Computed values

formula	space group	system	method	remark	formation energy [eV/atom]	experiment
ordered PbSe0.375Te0.25S0.375	P2/m	-	LAK	-	-0.64	-
Ti2N	P-31m	-	DFT-PBEsol	-	-1.41	Ti2N (P42/mnm): formation enthalpy = -397.4 kJ/mol (handbook value quoted as experimental)
Sr2Pt2Al3GaSi2	C2	-	PET-OMat-S (machine-learned potential)	-	-0.75	-
MoTiN	I4_1md	-	DFT-r2SCAN	-	-0.93	-
PtZrGe	Pnma	-	DFT-PBEsol	-	-1.06	-
Sn2NbBa3O9	P-3m1	-	DFT-PBEsol	-	-2.53	-
AgYCaSrSe4	P2/m	-	SCAN	-	-1.81	-
VAg3Se4	P-43m	-	DFT-PBEsol	-	-0.28	-
Ta2Sr5Sb2O15	P3m1	-	DFT-HSE06	-	-2.66	-
Y3Ru2Zn	P4/mmm	-	DFT (LDA)	doubtful: it includes the strain energy of another functional's geometry	-0.31	-
Sn2In3Mg	Cmmm	-	optB88-vdW	doubtful: it includes the strain energy of another functional's geometry	0.05	-
SnAuPd2Cu4	Amm2	-	BLYP	doubtful: it includes the strain energy of another functional's geometry	-0.05	-
Ti5Fe4Ga	P4/mmm	-	DFT (LDA)	doubtful: it includes the strain energy of another functional's geometry	-0.42	-
YPSe4	P-1	sheet, 1 layer	r²SCAN+D3(BJ)-ATM	-	-0.95	-
Cd2PbRb2Se4	C2/m	-	DFT (LDA)	doubtful: it includes the strain energy of another functional's geometry	-0.77	-
GaCu2Hf2	P4/mbm	-	MACE-MPA-0 (machine-learned potential)	-	-0.27	-
NiAs-type SnIr	-	-	SOGGA	-	-0.23	-
ordered Zr0.5Ti1.5Ta3Si4	P1	-	r²SCAN+SOC	doubtful: it includes the strain energy of another functional's geometry	-0.74	-
Ga3WHf2	R-3m	-	MACE-MPA-0 (machine-learned potential)	-	-0.34	-
AuAg3Y6La2	I4mm	-	DFT-PBEsol	-	-0.30	-
Nb2Ta5N7	P-6m2	-	AM05	doubtful: it includes the strain energy of another functional's geometry	-1.47	-
Cu3Ti5	Im-3m	-	mBEEF	-	0.00	-
GaZr5HfSb2	Amm2	-	DFT-r2SCAN	-	-0.73	-
CuZnAg4La8Mg2	P2/m	-	SG4	doubtful: it includes the strain energy of another functional's geometry	-0.15	-